Simulation summary

Within PBE+D3(BJ), GaInS<sub>2</sub> in P-6m2 ((0001) in-plane biaxial strain of +0.75%) is found to have a unit cell dimension a of 3.761 Å, a lattice parameter c of 15.76 Å, a D<sub>calc</sub> of 4.279 g/cm³, an average nearest-neighbor distance ⟨d<sub>NN</sub>⟩ of 2.452 Å, a distance from gallium to the closest atom in its first coordination shell of 2.399 Å and a first-shell Ga bond distance (max.) of 2.460 Å.
Within revTPSS, Sc<sub>2</sub>Se<sub>3</sub> in Pnma is found to have a calculated min. direct gap of 0.307 eV. When Sc2Se3 (Fddd) is measured, the band gap is 2.13 eV.
YCl<sub>3</sub> in P6<sub>3</sub>/m was studied in GW (G₀W₀@PBE), where its calculated band gap E<sub>g</sub> equals 6.1 eV.
Within PET-OMat-S+D3(BJ) (machine-learned potential), Al<sub>2</sub>GaP<sub>3</sub> in P3m1 ((0001) in-plane biaxial strain of -2.4%) is found to have a strain-induced change in total energy of 14.53 meV atom⁻¹ and a mean biaxial stress (tension positive) of -4.907 GPa.
Within WC, GaIn<sub>3</sub>As<sub>2</sub>Sb<sub>2</sub> in P-4m2 (remark: doubtful: it includes the strain energy of another functional's geometry) is found to have a ΔE<sub>f</sub> of -0.1 eV per atom.
orthorhombic tridymite (SiO2) in C2221 (+1% uniaxial strain along [001]) was studied in Tersoff (force field), where its mean atomic volume equals 16 Å^3/atom. As measured, unstrained SiO2 (C2221) has a volume of 15.08 Å³/atom (diffraction).
AlScN<sub>2</sub> in P3m1 was studied in GW (G₀W₀@PBEsol), where its calculated band gap E<sub>g</sub> equals 4.3 eV.
NbLuO<sub>2</sub>Se<sub>2</sub> in P-4m2 (pressure: 2 GPa) was studied in LDA, where its unit cell dimension a equals 3.482 Å, its lattice parameter c equals 8.815 Å, its D<sub>calc</sub> equals 7.112 g/cm³, its average nearest-neighbor distance ⟨d<sub>NN</sub>⟩ equals 2.235 Å, its distance from selenium to the closest atom in its first coordination shell equals 2.417 Å and its first-shell Se bond distance (max.) equals 2.417 Å.
rhombohedral CsGeBr<sub>3</sub> was studied in GGA-PBEsol, where its unit cell dimension a equals 7.738 Å, its lattice parameter c equals 9.549 Å, its D<sub>calc</sub> equals 4.479 g/cm³ and its average nearest-neighbor distance ⟨d<sub>NN</sub>⟩ equals 2.878 Å. Measurements on it find a = 7.905, c = 9.976 Å (powder X-ray diffraction).
MoSeTe in P6<sub>3</sub>mc ((0001) in-plane biaxial strain of +1.6%) was studied in PBE+D3(BJ), where its unit cell dimension a equals 3.434 Å, its lattice parameter c equals 13.05 Å, its D<sub>calc</sub> equals 7.535 g/cm³, its average nearest-neighbor distance ⟨d<sub>NN</sub>⟩ equals 2.604 Å, its distance from molybdenum to the closest atom in its first coordination shell equals 2.549 Å and its first-shell Mo bond distance (max.) equals 2.714 Å.
Within PBEsol+D3(BJ), BAlAs<sub>2</sub> in P-3m1 is found to have a density of states N(E) averaged over approximately E<sub>F</sub> ± 0.2 eV of 0.363 states/eV per atom and a Fermi velocity averaged over the Fermi surface of 9.039 10⁵ m/s.
TiNb3Co8 in P-4m2 was studied in GGA-PBE (remark: doubtful), where its total magnetic moment per atom equals 0.2 μ_B/atom.
1T-SnSe2 in P-3m1 was studied in PBE+D3(BJ), where its m<sub>e</sub>* equals 0.26 m_0. Experiment gives it an electron mass of 0.4 m_e (trigonal).
Within GFN1-xTB (tight binding), Si<sub>2</sub>CGe in R3m (+1.5% strain applied along the [0001] axis) is found to have a mean atomic volume of 17 Å^3/atom.
A 2D form of MoS<sub>2</sub> was studied in Stillinger-Weber (force field) (remark: without LO-TO splitting), where its highest-frequency Γ mode without LO–TO splitting equals 506 cm⁻¹.
In3GaO6 in R3 was studied in PBE+D3(BJ), where its calculated min. direct gap equals 1.265 eV.
Within GGA-PBEsol, SnGe<sub>5</sub> in Imm2 ((100) in-plane biaxial strain of +1.6%) is found to have a density of states N(E) averaged over approximately E<sub>F</sub> ± 0.2 eV of 0.050 states/eV per atom, a strain-induced change in total energy of 5.015 meV atom⁻¹ and a mean biaxial stress (tension positive) of 2.045 GPa.
Within GGA-PBEsol, Ca<sub>2</sub>Na<sub>4</sub>CS<sub>2</sub> in P4/mmm (remark: doubtful: it includes the strain energy of another functional's geometry) is found to have a ΔE<sub>f</sub> of -0.2 eV per atom.
Within GGA-PBE, Pb<sub>4</sub>GeCSn<sub>2</sub> in Pm is found to have a ΔE<sub>f</sub> of 0.4 eV per atom.
Within r²SCAN, Sn3Pb3C4Ge2 in P3m1 (remark: doubtful: it includes the strain energy of another functional's geometry) is found to have a ΔE<sub>f</sub> of 0.9 eV per atom.
Ni<sub>3</sub>Pt<sub>3</sub>FeMn in P-4m2 (in the unit cell of MnFeCo<sub>3</sub>Ni<sub>3</sub>) was studied in GGA-PBEsol (remark: doubtful), where its density of states N(E) averaged over approximately E<sub>F</sub> ± 0.2 eV equals 1.086 states/eV per atom and its spin polarization P close to the Fermi level equals 3.24 %.
Nb<sub>2</sub>Ta<sub>2</sub>CN<sub>3</sub> in Cm (+3% strain applied along the [100] axis) was studied in r²SCAN, where its density of states N(E) averaged over approximately E<sub>F</sub> ± 0.2 eV equals 0.309 states/eV per atom, its strain-induced change in total energy equals 8.507 meV atom⁻¹ and its uniaxial stress (tension positive) equals 8.131 GPa.
ZrVHg in I4mm was studied in PET-OMat-S (machine-learned potential), where its ΔE<sub>f</sub> equals 0.2 eV per atom.
Within GGA-PBEsol, GeSiN2O in Cc is found to have an energy relative to the Cm ordering of 6.199 meV atom⁻¹.